DFT results

Calculations on a neutral Hf interstitial in HfZrTi2Si8 (Cm) (24-atom cell, from the pure elements) with DFT-PBEsol (remark: doubtful: a label or description may not fit the structure that was computed) yield a defect formation energy of 4.18 eV.

With MACE-MPA-0 (machine-learned potential), we obtain for the (110) surface of chalcopyrite ZnGeAs2 (I-42d) (7.9 Å film) an E_surf of 0.53 J m-2.

With PET-OMat-S (machine-learned potential), we obtain for the (111) surface of W3Ag (Pm-3m) (6.9 Å film) an E_surf of 2.33 J m-2.

Experimentally, Ag (Fm-3m) has a work function of 4.7 eV (mean of literature values). Calculations on Ag (0001) (R-3m) (4.7 Å thin film) with revPBE yield an electron work function of 4.29 eV.

With DFT-PBEsol, we obtain for Si incorporated on the Al sublattice (Si(Al)) (next to 4 Cu and 4 Ir) in intermetallic IrCoCuAl3 (P4mm) (site fraction 1/12) a DOS near EF (about ±0.4 eV) of 0.316 states/eV per atom, a spin polarisation in the vicinity of the Fermi level of 0.70 %, a total magnetic moment per cell of 1.151 μB and a largest on-site spin moment of 0.347 μB.

With revPBE, we obtain for Ti3MoRuCo (P4mm) (under +0.5% of biaxial strain in the (001) plane) a DOS near EF (about ±0.4 eV) of 0.792 states/eV per atom, a spin polarisation in the vicinity of the Fermi level of 2.03 % and a largest on-site spin moment of 0.644 μB.

As measured, CsCl (Pm-3m) has a volume of 35.04 Å³/atom (diffraction). With DFT (LDA), we obtain for α-CsCl an average volume per atom of 31.1 Å³/atom.

With DFT-PBE, we obtain for Pb incorporated on the In sublattice (Pb(In)) (next to 1 S and 3 Se) in a sheet of In2SSe2 (dopant: Pb, 12.5%) (remark: doubtful) an electron work function of 5.83 eV.

Calculations on Mg4Zn4Te5Se3 (Pm) with PET-OMat-S+D3(BJ) (machine-learned potential) yield an enthalpy of formation of -0.68 eV/atom.

With HSE06@PBE, we obtain for a (11-20) slab of tin silicide SnSi5 (P3m1) (hydrogen-terminated film, 8.0 Å thick) an E_vac − E_VBM of 5.07 eV.

With DFT-PBE, we obtain for a (110) slab of magnesium cadmium zinc oxide Mg2CdZnO4 (P4mm) (8.9 Å thin film) an electron affinity (EA) of 3.80 eV.

With DFT-PBE, we obtain for Ta incorporated on the Zr sublattice (Ta(Zr)) in SiZrO4 (I-4m2) (biaxially strained by -3.6% in the ordered crystal's own (001) plane, 1 out of 5) (remark: doubtful) a largest on-site spin moment of 0.448 μB.

With BLYP, we obtain for N substituting for O in ZrOS (P213) (12.5% N) a total magnetic moment per cell of 0.938 μB and a largest on-site spin moment of 0.281 μB.

With DFT-PBE, we obtain for WGeSi (C2/m) a DOS near EF (about ±0.2 eV) of 0.192 states/eV per atom.

When Pd (Fm-3m) is measured, the vacancy formation energy is 1.85 eV (by positron annihilation). Calculations on a neutral Pd vacancy in Pd (Fm-3m) (27-atom cell, from the pure elements) with GFN1-xTB (tight binding) yield a defect formation energy of 0.87 eV.

Calculations on the (100) surface of AlTaO4 (I-4m2) (7.6 Å film) with MACE-MPA-0 (machine-learned potential) yield an E_surf of 0.80 J m-2.

With r²SCAN+D3(BJ), we obtain for a neutral vacancy on the O sublattice (V(O)) (4-fold site) in SnSiO4 (Cmmm) (periodic cell with 24 atoms) a calculated maximum gap around the Fermi energy of 2.770 eV and a calculated E_LUMO − E_HOMO of 2.770 eV.

With DFT-PBE, we obtain for intermetallic Nb2Mn (0001) (P-3m1) (11.4 Å thin film) (remark: doubtful) an E_surf of 2.23 J m-2.

With DFT (LDA), we obtain for a two-dimensional (2D) nanosheet of CrPI (R3m) (2 monolayers) a calculated E_gap of 0.00 eV.

Calculations on HfZr4C2N3 (Cm) with AM05 yield a DOS near EF (about ±0.4 eV) of 0.256 states/eV per atom.

With SevenNet-l3i5 (machine-learned potential), we obtain for the (110) surface of rock-salt SnSe (Fm-3m) (6.3 Å film) an E_surf of 0.43 J m-2.

With HSEsol, we obtain for TiGeO4 (010) (Cmmm) (9.8 Å thin film) a calculated E_gap of 2.26 eV.

Calculations on intermetallic NbRu2Al (110) (P4/mmm) (4.4 Å thin film) with PET-MAD-S 1.6 (machine-learned potential) yield an E_surf of 2.45 J m-2.

Measurements on GaTe (C2/m) find a volume of 29.94 Å³/atom (diffraction). Calculations on hexagonal GaTe with DFT (LDA) yield an average volume per atom of 29.3 Å³/atom.

Calculations on intermetallic NiCu3 (Pmmm) with DFT-PBEsol (remark: doubtful) yield a DOS near EF (about ±0.2 eV) of 0.533 states/eV per atom.

With DFT-PBE, we obtain for the neutral Li interstitial (Li(i)) in monoclinic HfO2 (P2_1/c) (24-atom supercell, referenced to the pure elements) a defect formation energy of 1.40 eV.

With DFT-r2SCAN, we obtain for intermetallic PdAu2 (001) (I4/mmm) (17.8 Å thin film) a DOS near EF (about ±0.2 eV) of 0.397 states/eV per atom.

With PBE+D3(BJ), we obtain for As incorporated on the Se sublattice (As(Se)) (next to 3 Ta) in tantalum tin selenide TaSnSe4 (P-3m1) (dopant: As, 25%) a lattice constant a of 3.657 Å, a lattice constant c of 11.80 Å, a mean dopant-site bond length (CN = 3) of 2.603 Å and a per-atom volume change ΔV/V0 of -2.300 %.

Calculations on the gallium aluminum antimonide Ga2AlSb3 (C222_1) with HSE06@PBE yield a calculated E_gap of 1.14 eV.

Calculations on AgCrSeTe (11-20) (R3m) (3.8 Å thin film) with PET-OMat-S (machine-learned potential) yield an E_surf of 0.27 J m-2.

With DFT-PBEsol, we obtain for the (101) surface of RuNiSi4 (P4/mmm) (12.7 Å film) an electron work function of 5.04 eV.

Calculations on a (001) slab of open-framework Si (Si24) (Cmcm) (hydrogen-terminated film, 12.8 Å thick) with DFT-PBEsol yield an E_vac − E_VBM of 4.41 eV.